## Be1 S2 in Pa-3, cubic
DFT (r2SCAN) results
static relative permittivity: 22.4

## ordered ZnSe0.25Te0.75 in Pmm2, orthorhombic
DFT (r2SCAN) results
E_f: -0.62 eV/atom

## Ba1 P2 Rh2 in I4/mmm, tetragonal
DFT (r2SCAN) results
density of states within about 0.2 eV of the Fermi energy: 0.666 states/eV per atom

## In1 Sn1 Ti6 in P-6m2, hexagonal
SCAN+rVV10 results
volume: 17.7 Å³/atom

## ordered Sn0.75Ge0.25O2 in P-4m2, tetragonal, (110)-plane biaxial strain: +1%
DFT (PBEsol) results
volume: 13.1 Å³/atom

## L10 NiFe in P4/mmm, +1.5% uniaxial strain along [100]
EAM (force field) results
volume: 10.4 Å³/atom
measured: unstrained NiFe (P4/mmm): volume 11.49 Å³/atom (diffraction)

## Ag2 K2 S4 Th1 in C2/m, monoclinic, -0.8% uniaxial deformation along [100]
DFT (r2SCAN) results
frequency of the lowest Γ-point optical mode (negative values denote imaginary frequencies): 57.27 1/cm

## Al3 As2 B2 P3 in R3m, rhombohedral, (0001)-plane biaxial strain: -0.75%
hybrid DFT (HSE06) results
computed Eg^dir: 1.383 eV
E_strained − E_unstrained: 1.325 meV atom⁻¹
average in-plane stress (tensile positive): -1.619 GPa

## 2H-SnS2
r²SCAN+D3(BJ) results
volume: 23.0 Å³/atom

## S5 Se1 Sn3 in P3m1, trigonal
DFT (PBEsol) results
density of states within about 0.2 eV of the Fermi energy: 0.077 states/eV per atom

## V2CN in P3m1
DFT (r2SCAN) results
volume: 8.8 Å³/atom

## ordered H2Mg0.5Cd0.5O2 in P1, triclinic
DFT (r2SCAN) results
me*: 0.38 m₀

## As6 Hf4 Pb1 Si1 in I-42m, tetragonal
hybrid DFT (HSE06) results
computed bandgap: 0.00 eV

## In3 La1 Rh2 in P6/mmm, hexagonal
hybrid DFT (HSE06) results
density of states within about 0.4 eV of the Fermi energy: 0.580 states/eV per atom

## ordered Cd2As0.5P0.5At in I-4, tetragonal
hybrid DFT (HSE06) results
computed bandgap: 1.21 eV

## Al3 La2 Pt1 in R-3m, rhombohedral, pressurized to 1 GPa
PET-MAD-S 1.6 (machine-learned potential) results
remark: without LO-TO splitting
maximum zone-center phonon frequency (no LO-TO splitting): 300 1/cm